Simulation summary

We ran HSE06 on tetragonal Co4CdIn3 [P4/mmm, #123] and found that its lowest ω_opt(Γ) (< 0 if imaginary) is 78.03 cm⁻¹.
We ran SevenNet-l3i5 (machine-learned potential) on In6O3N2 [C2/m] and found that its lowest ω_opt(Γ) (< 0 if imaginary) is -118.3 cm⁻¹.
We ran PET-OMat-S (machine-learned potential) on Co2PtNiSi2 [P-4m2] and found that its lowest ω_opt(Γ) (< 0 if imaginary) is 133.7 cm⁻¹.
We ran PET-OMat-S (machine-learned potential) on hexagonal YPt2Pb [P63/mmc, #194] and found that its lowest ω_opt(Γ) (< 0 if imaginary) is 45.30 cm⁻¹.
When Y4Ag3Cd [P4/mmm] is calculated with PET-MAD-S 1.6 (machine-learned potential), the lowest ω_opt(Γ) (< 0 if imaginary) is 48.27 cm⁻¹.
We ran MACE-MPA-0 (machine-learned potential) on LaZnSbS [R-3m] and found that its lowest ω_opt(Γ) (< 0 if imaginary) is 32.98 cm⁻¹.
We ran r2SCAN+D3(BJ) on orthorhombic C2H6Cl5TaTe [Cmc21, #36] (external pressure of 1 GPa) and found that its lowest ω_opt(Γ) (< 0 if imaginary) is 12.71 cm⁻¹.
We ran CHGNet 0.3.0 (machine-learned potential) on tetragonal In2PAs [P-4m2, #115] and found that its lowest ω_opt(Γ) (< 0 if imaginary) is 27.41 cm⁻¹.
We ran rVV10 on C10H8Br2I2Sb2Pt [P-1] and found that its lowest ω_opt(Γ) (< 0 if imaginary) is 26.52 cm⁻¹.
We ran r²SCAN on C15 ScNi2 (external pressure of 5 GPa) and found that its lowest ω_opt(Γ) (< 0 if imaginary) is 122.4 cm⁻¹.
When C12H12S4 [P21/c] (at 8 GPa) is calculated with r2SCAN+D3(BJ), the lowest ω_opt(Γ) (< 0 if imaginary) is 41.68 cm⁻¹.
We ran MACE-MPA-0 (machine-learned potential) on orthorhombic RhCu2 [Cmcm, #63] and found that its lowest ω_opt(Γ) (< 0 if imaginary) is 94.37 cm⁻¹.
We ran PET-MAD-S 1.6 (machine-learned potential) on tetragonal K2TeAt6 [I4/m, #87] and found that its lowest ω_opt(Γ) (< 0 if imaginary) is 13.51 cm⁻¹.
We ran PET-MAD-S 1.6 (machine-learned potential) on orthorhombic Al10N8AsP [C222, #21] and found that its lowest ω_opt(Γ) (< 0 if imaginary) is 122.7 cm⁻¹.
We ran GGA-PBEsol on TaCoNiPt [F-43m] and found that its lowest ω_opt(Γ) (< 0 if imaginary) is 127.3 cm⁻¹.
When tetragonal TlSe [I4/mcm, #140] is calculated with GGA-PBEsol, the lowest ω_opt(Γ) (< 0 if imaginary) is 15.50 cm⁻¹.
We ran MACE-MPA-0 (machine-learned potential) on Pd4Mn5 [Immm] (remark: not the ground state) and found that its lowest ω_opt(Γ) (< 0 if imaginary) is 50.52 cm⁻¹.
When monoclinic La3Ru2Si3 [C2/m, #12] is calculated with GGA-PBEsol, the lowest ω_opt(Γ) (< 0 if imaginary) is -52.23 cm⁻¹.
When ZrRhCuIn [F-43m] is calculated with PET-OMat-S (machine-learned potential), the lowest ω_opt(Γ) (< 0 if imaginary) is 89.63 cm⁻¹.
We ran MACE-MPA-0+D3(BJ) (machine-learned potential) on monoclinic La3NOS2 [C2/m, #12] and found that its lowest ω_opt(Γ) (< 0 if imaginary) is 63.20 cm⁻¹.
When 21H-SiC is calculated with GGA-PBEsol, the lowest ω_opt(Γ) (< 0 if imaginary) is 43.95 cm⁻¹, the average high-frequency dielectric constant is 7.167, the n_∞ (orientational average) is 2.677 and the birefringence n_∥ − n_⊥ relative to the optic axis is 0.042. When SiC (F-43m) is measured, the electronic permittivity is 6.52. When SiC (phase not stated) is measured, the refractive index is 2.65 (powder) and the size of the birefringence is 0.043 (visible).
When TaW2Al5 [P4/mmm] is calculated with EAM (force field) (remark: doubtful: it relaxed to a cell whose proportions differ from the given one's by over 8%), the lowest ω_opt(Γ) (< 0 if imaginary) is 58.91 cm⁻¹.
We ran PET-OMat-S (machine-learned potential) on orthorhombic PtCo3B2 [Fmm2, #42] and found that its lowest ω_opt(Γ) (< 0 if imaginary) is 28.24 cm⁻¹.
When tetragonal BaZnBiSb [I4/mmm, #139] is calculated with PET-OMat-S (machine-learned potential), the lowest ω_opt(Γ) (< 0 if imaginary) is -66.70 cm⁻¹.
We ran MACE-MPA-0 (machine-learned potential) on trigonal Ta3Ru3Cu4 [P3m1, #156] and found that its lowest ω_opt(Γ) (< 0 if imaginary) is 25.04 cm⁻¹.
When tetragonal Zr2Mn [I4/mmm, #139] is calculated with LDA, the lowest ω_opt(Γ) (< 0 if imaginary) is 113.0 cm⁻¹.
We ran HSE06 on VNi7 [P-6m2] (remark: doubtful: a missing or small moment may come from starting with too little spin, or none) and found that its lowest ω_opt(Γ) (< 0 if imaginary) is -32.27 cm⁻¹.
When LaCu4Sn2 [I4/mcm] is calculated with r²SCAN, the lowest ω_opt(Γ) (< 0 if imaginary) is 61.31 cm⁻¹.
We ran SevenNet-0 (machine-learned potential) on CaInSn [P63/mmc] and found that its lowest ω_opt(Γ) (< 0 if imaginary) is -56.30 cm⁻¹.
We ran MACE-MPA-0 (machine-learned potential) on VCr2B4 [Immm] and found that its lowest ω_opt(Γ) (< 0 if imaginary) is 217.9 cm⁻¹.
When rhombohedral Au2InSn [R3m, #160] is calculated with MACE-MPA-0 (machine-learned potential), the lowest ω_opt(Γ) (< 0 if imaginary) is 56.86 cm⁻¹.
We ran SevenNet-0+D3(BJ) (machine-learned potential) on Ga2ScAlO6 [C2/m] and found that its lowest ω_opt(Γ) (< 0 if imaginary) is -86.05 cm⁻¹.